DFT results

Task: estimate the GW (G₀W₀@PBE) result for HfSnO4 (Cmmm) (+0.8% biaxial strain in the (010) plane).
Answer: theoretical smallest valence-to-conduction band gap at the same k-point 3.853 eV

Task: estimate the PBEsol result for tetragonal InScN2 (P4/mmm).
Answer: theoretical smallest valence-to-conduction band gap at the same k-point 0.970 eV

Q: What does HSE06@PBE give for zinc-blende BP (F-43m)?
A: The theoretical smallest valence-to-conduction band gap at the same k-point is 4.299 eV.
In experiments on BP (F-43m), the smallest direct gap is 4.25 eV (film, photo- and electroreflectance).

Task: estimate the r2SCAN result for Cs2O (R-3m) (-3% biaxial strain in the (0001) plane, other dimensions held).
Answer: theoretical smallest valence-to-conduction band gap at the same k-point 1.380 eV
Measurements on unstrained Cs2O (R-3m) find a smallest direct gap of 2.2 eV (powder, 4.2 K, optical absorption).